Simulation summary

orthorhombic ZnNi5 (space group Cmmm) / HSE06 hybrid DFT / theoretical band gap 0.00 eV
In5PSb4 (space group Cmmm), at 1 GPa / MS-PBEl / density of states within about 0.2 eV of the Fermi level 0.477 states/eV per atom
rhombohedral Zr5W2 (space group R-3m) / OFR2 (remark: doubtful: the cells may differ in a second way, such as a distortion that only some of them made, so their differences needn't come from the stated change) / density of states within about 0.2 eV of the Fermi level 1.232 states/eV per atom
trigonal InPbGaF6 (space group P312), in the unit cell of InCdGaF6 / HSE06 hybrid DFT / theoretical smallest direct gap 4.104 eV / median energy of the optical transitions 8.169 eV
monoclinic ordered CsAuSe0.5S2.5 (space group C2) / HSE06 hybrid DFT / theoretical band gap 2.90 eV
monoclinic ordered Hg0.6Zn0.4Se0.2Te0.1S0.7 (space group Pm) / HSE06 hybrid DFT / theoretical smallest direct gap 0.158 eV
orthorhombic Au4AgGa (space group Cmmm) / r2SCAN meta-GGA / density of states within about 0.2 eV of the Fermi level 0.265 states/eV per atom
rhombohedral NaUO4 (space group R-3m) / DFT (PBEsol) / lattice constant a 3.937 Å / lattice constant c 17.82 Å / density 6.768 g/cm³ / mean distance to the nearest neighbour 2.115 Å; vs observed: a = 3.954, c = 17.66 Å (diffraction)
orthorhombic AgTlMnTe2 (space group F222), at a pressure of 1.5 GPa / r2SCAN meta-GGA / volume 27.9 Å³ per atom
CsRb2CdF5 (space group Immm), -2.25% biaxial strain in the (100) plane / HLE17 / theoretical band gap 6.30 eV
CdZnTe2 (space group R3m), -2% biaxial strain in the (0001) plane / bond-order (force field) (remark: without LO-TO splitting) / highest zone-center phonon 233 cm⁻¹
Cu2PbSe2Te (space group Imm2) / DFT-LDA / density of states within about 0.2 eV of the Fermi level 0.607 states/eV per atom
orthorhombic La2HfSn2 (space group Immm) / r2SCAN meta-GGA / bulk modulus 67 GPa
monoclinic Ca2LaNbO6 (space group C2/m) / SevenNet-0 (machine-learned potential) / lowest optical phonon at the zone centre (negative if imaginary) 38.87 cm⁻¹
tetragonal BaCu2O2 (space group I41/amd), uniaxial [100] strain of +2% / r2SCAN meta-GGA / hole mass (harmonic mean over directions) 0.956 m_e / energy relative to the unstrained cell 1.336 meV/atom / uniaxial stress, positive in tension 1.425 GPa
SrLiSn (space group P-6m2) / DFT-LDA / formation energy -0.60 eV per atom